Simulation summary

rVV10 gives CuC2P3 in Cmcm (remark: without LO-TO splitting) a top optical phonon of 1239 cm⁻¹.
r2SCAN meta-GGA predicts that SrCaIr2Fe2Ge4 in C222 has a volume of 18.2 Å³ per atom.
HSE12+SOC predicts that Bi2SrBa3O in Immm has a volume of 35.6 Å³ per atom.
HSE06+D3(BJ) predicts that LaBiO2I2 in P4mm has a mean electron mass of 0.24 electron masses.
SevenNet-l3i5 (machine-learned potential) predicts that RuFePd2Sr2Ge4 in C222 has a shear modulus (Hill average) of 29.55 GPa, a Young's modulus (Hill average) of 78.11 GPa, a highest zone-centre vibration of the computed cell of 213.3 cm⁻¹, an energy of mixing from SrPdRuGe2 and SrPdFeGe2 in the I-4m2 structure of 3.041 meV/atom, a Poisson's ratio (Hill average) of 0.322 and a longitudinal speed of sound in a polycrystal of 3.985 km/s.
LAK gives Mo2ZrSiC4 in P3m1 a volume of 13.2 Å³ per atom.
GGA-PBEsol gives Ti3La in Cmmm (remark: without LO-TO splitting) a top optical phonon of 215 cm⁻¹.
RPA@r2SCAN predicts that ZnCN2 in R-3m has an energy of formation of -0.01 eV per atom.
r2SCAN meta-GGA gives Ti4SeS in P-6m2 a volume of 16.8 Å³ per atom.
PET-OMat-S (machine-learned potential) gives CuAu-ordered AlGaN2 (12 GPa) a mean lattice thermal conductivity at 300 K of 179.3 W/(m K), a lattice thermal conductivity across the c axis at 300 K of 198.3 W/(m K), a lattice thermal conductivity along the c axis at 300 K of 141.3 W/(m K) and a mean lattice thermal conductivity at 300 K with a single isotope of each element of 197.2 W/(m K).
HSE06 hybrid DFT predicts that SnCdCu2Se4 in I-42m (in the unit cell of Cu2ZnSnSe4) has a theoretical band gap of 0.77 eV. In the lab, unstrained SnCdCu2Se4 (I-42m) shows a band gap of 0.9 eV.
r2SCAN meta-GGA predicts that V2MgO6 in C2/m (remark: doubtful: a label or description may not fit the structure that was computed) has a volume of 13.0 Å³ per atom. In experiments on it, the volume is 11.28 Å³/atom (diffraction).